First-principles data

According to DFT (PBEsol), calcite-type ZnCO3 has a volume of 9.3 Å³/atom. Experimentally, it has a volume of 9.39 Å³/atom (diffraction).